{"formula": "In5AlAsSb5", "sg": "P1", "xc": "DFT (LDA)", "volume [Å³/atom]": 31.8}
{"formula": "ScAlSb2", "sg": "R3m, rhombohedral", "xc": "DFT-PBE", "volume [Å³/atom]": 33.2}
{"formula": "ordered GaSb0.75P0.25", "sg": "P-43m, cubic", "xc": "DFT-PBE", "volume [Å³/atom]": 27.5}
{"formula": "K4ZnP2", "sg": "R-3m, rhombohedral", "experiment": "volume 34.53 Å³/atom (diffraction)", "xc": "PET-OMat-S (machine-learned potential)", "volume [Å³/atom]": 35.0}
{"formula": "NbWMo2Te8", "sg": "P-6m2, hexagonal", "xc": "rVV10", "volume [Å³/atom]": 27.0}
{"formula": "Na2PtH6", "sg": "Fm-3m", "xc": "DFT-PBEsol", "volume [Å³/atom]": 10.6}
{"formula": "TaZrN", "sg": "P31m, trigonal", "xc": "DFT-r2SCAN", "volume [Å³/atom]": 14.5}
{"formula": "tetragonal copper(I) iodide", "experiment": "CuI (F-43m): volume 29.08 Å³/atom (diffraction)", "xc": "PBE+D3(BJ)", "volume [Å³/atom]": 25.4}
{"formula": "ordered Al0.5Ga1.5O3", "sg": "R3, rhombohedral", "xc": "MACE-MPA-0 (machine-learned potential)", "volume [Å³/atom]": 9.6}
{"formula": "Mg2SiO4", "sg": "Fd-3m", "experiment": "volume 9.36 Å³/atom (diffraction)", "xc": "DFT-PBEsol", "volume [Å³/atom]": 9.4}
{"formula": "Hf3Zr2TiN6", "sg": "C2/m, monoclinic", "xc": "MACE-MPA-0 (machine-learned potential)", "volume [Å³/atom]": 11.6}
{"formula": "TiVSi4", "sg": "Pm, monoclinic", "xc": "PET-OMat-S (machine-learned potential)", "volume [Å³/atom]": 13.7}
{"formula": "WSnTeSe3", "sg": "C2/m, monoclinic", "xc": "PET-OMAD-S (machine-learned potential)", "volume [Å³/atom]": 27.0}
{"formula": "Ga2AlSbAs2", "sg": "Imm2, orthorhombic", "xc": "DFT-PBE", "volume [Å³/atom]": 25.8}
{"formula": "ordered Sc0.25Al0.75N", "sg": "Pm-3m, cubic", "xc": "r2SCAN+rVV10", "volume [Å³/atom]": 9.2}
{"formula": "In3SbS4", "sg": "I-43m", "xc": "PET-MAD-S 1.6 (machine-learned potential)", "volume [Å³/atom]": 27.4}
{"formula": "Co4Cu5Si3", "sg": "P-43m, cubic", "xc": "DFT-PBE", "volume [Å³/atom]": 13.3}
{"formula": "Ti3MoN2", "sg": "Imm2, orthorhombic", "xc": "DFT-PBE", "volume [Å³/atom]": 12.6}
{"formula": "Li2TaSbN4", "sg": "C2/m, monoclinic", "xc": "DFT-PBE", "volume [Å³/atom]": 11.2}
{"formula": "gallium fluoride", "sg": "R-3c, rhombohedral", "experiment": "volume 11.77 Å³/atom (293 K, diffraction)", "xc": "PW91", "volume [Å³/atom]": 12.5}
{"formula": "Pd2Pt2Si3Ge", "sg": "Pm, monoclinic", "xc": "DFT-PBEsol", "volume [Å³/atom]": 15.0}
{"formula": "arsenolamprite (arsenic)", "experiment": "volume 22.13 Å³/atom (diffraction)", "xc": "PBE+D3(BJ)", "volume [Å³/atom]": 21.7}
{"formula": "K2Na2OCl2", "sg": "I4/mmm, tetragonal", "xc": "DFT-PBEsol", "remark": "doubtful: it relaxed to a cell whose proportions differ from the given one's by over 8%", "volume [Å³/atom]": 26.1}
{"formula": "AuCu2AsS4", "sg": "P-42m, tetragonal", "xc": "PET-OMat-S (machine-learned potential)", "volume [Å³/atom]": 20.0}
{"formula": "HfTaPtSe6", "sg": "Cm", "xc": "PBE+D3(BJ)", "volume [Å³/atom]": 22.3}
{"formula": "low cristobalite (silica)", "experiment": "volume 14.35 Å³/atom (diffraction)", "xc": "DFT-PBE", "volume [Å³/atom]": 15.3}
{"formula": "ordered Hg0.5Zn0.5S", "sg": "P3m1, trigonal", "xc": "DFT-PBE", "volume [Å³/atom]": 23.4}
{"formula": "Bi2S2Se", "sg": "P2/m, monoclinic", "xc": "RPBE+D3", "volume [Å³/atom]": 27.7}
{"formula": "strontium monosilicide", "sg": "Cmcm, orthorhombic", "experiment": "volume 27.64 Å³/atom (diffraction)", "xc": "DFT (LDA)", "volume [Å³/atom]": 26.0}
{"formula": "CdTaVO6", "sg": "Cm, monoclinic", "xc": "optB88-vdW", "volume [Å³/atom]": 12.7}
{"formula": "3R-copper indium oxide", "experiment": "volume 13.60 Å³/atom (diffraction)", "xc": "PET-OMAD-S (machine-learned potential)", "volume [Å³/atom]": 13.7}
{"formula": "Ta2MoCo9", "sg": "R3m", "xc": "DFT-PBEsol", "volume [Å³/atom]": 11.4}